Calculated properties

According to HSE06 hybrid DFT, TiW2C2 (Immm) (on the lattice of TiNb2C2) (remark: without LO-TO splitting) has a top zone-centre optical mode of 672 1/cm.
According to BEEF-vdW, Ti3MoWAl (I4/mmm) has a volume of 16 Å³/atom.
At the rev-vdW-DF2 level, HfNa2Li2Te4 (C222, no. 21) shows a calculated minimum direct energy gap of 2.584 eV.
According to DFT-LDA, Sn2AsS (R-3m) has a N(E) within ~0.2 eV of EF of 0.537 states/eV per atom.
Experiment gives unstrained Mn2CoSn (F-43m) a saturation moment per atom of 0.745 μB (polycrystal, 5 K, SQUID). According to WC, Mn2CoSn (F-43m) (+2% biaxial strain in the (111) plane, other dimensions held) (remark: doubtful: the run may have ended in a false, metastable or unconverged electronic or spin state) has a magnetic moment per atom of 2.0 μ_B/atom.
According to r2SCAN+SOC, BiInNb6 (Pm-3, no. 200) has a volume of 19 Å³/atom.
According to HSE03, MoTiW2S8 (Pmm2, no. 25) has a N(E) within ~0.4 eV of EF of 0.198 states/eV per atom.
According to DFT (PBEsol), Pd3Na2 (C2/m, no. 12) has a volume of 20 Å³/atom.
At the PBEsol0 level, SnZnN2 (R3m, no. 160) shows a calculated minimum direct energy gap of 0.392 eV.
At the DFT (PBEsol) level, Rb3ClI2 (P-3m1, no. 164) shows an electron effective mass of 0.35 m0.
At the mBEEF level, LaInS2 (Amm2) shows a formation energy per atom of -1.6 eV per atom.
At the PET-OMat-S (machine-learned potential) level, PbCaBa2Se4 (P2/m, no. 10) shows a G_Hill of 23.30 GPa, an aggregate Young's modulus Y (VRH) of 58.60 GPa, a Poisson's ratio νH in the Hill approximation of 0.258, a longitudinal acoustic velocity (polycrystalline average) of 3.663 km/s, a speed of sound (shear waves, polycrystal) of 2.093 km/s and a Debye temperature from elastic wave velocities of 216.6 K.
When In2O3 (Ia-3) is measured, the highest zone-centre phonon is 636 cm⁻¹ (at 10 K, by Raman spectroscopy, on a single crystal). At the r2SCAN meta-GGA level, cubic In2O3 ((001) in-plane biaxial strain of -1.2%) (remark: without LO-TO splitting) shows a top zone-centre optical mode of 633 1/cm.
At the DFT-LDA level, CuRu2Ta (I-4m2, no. 119) shows a formation energy per atom of 0.0 eV per atom.
According to HSE06 hybrid DFT, TlK2Cl3 (Immm, no. 71) ((100) in-plane biaxial strain of +1%) has a wavenumber of the lowest-lying optical phonon at the Brillouin zone centre (negative if imaginary) of 41.13 1/cm.
According to HSE06 hybrid DFT, PtPdScY (Amm2, no. 38) (constrained to the YScPdCu lattice) has a calculated E_gap of 0.0 eV.
According to HSE06 hybrid DFT, Sn2S3Se (Imm2, no. 44) has a volume of 24 Å³/atom.
According to HSE06+D3(BJ), Pt3TeSSe4 (P3m1, no. 156) (remark: doubtful: it relaxed to a cell whose proportions differ from the given one's by over 8%) has a volume of 19 Å³/atom.
According to HSE06 hybrid DFT, MgSbO2F (P21/m, no. 11) (+2% strain along [001], no Poisson relaxation) has a calculated E_gap of 4.4 eV.
At the r2SCAN meta-GGA level, CsIF6 (R-3) (+2% biaxial strain in the (10-10) plane, other dimensions held) (remark: without LO-TO splitting) shows a top zone-centre optical mode of 563 1/cm.
Experiment gives unstrained MgCu2SiSe4 (Pmn21) a volume of 21.98 Å³/atom (293 K, diffraction). According to r2SCAN+D3(BJ)-ATM, MgCu2SiSe4 (Pmn21) (+2.4% uniaxial strain along [010]) has a volume of 22 Å³/atom.
At the PET-OMAD-S (machine-learned potential) level, TiCu3 (P4/mmm) shows a single-crystal elastic constant C44 of 93.65 GPa, a Poisson's ratio νH in the Hill approximation of 0.347, a longitudinal acoustic velocity (polycrystalline average) of 5.031 km/s, a speed of sound (shear waves, polycrystal) of 2.437 km/s and a Debye temperature from elastic wave velocities of 351.8 K.
At the HSE06 hybrid DFT level, Cu2AgPSe4 (I-42m, no. 121) shows a formation energy per atom of -0.3 eV per atom.
At the TM level, Cd2MgS3 (I-4m2, no. 119) shows a volume of 24 Å³/atom.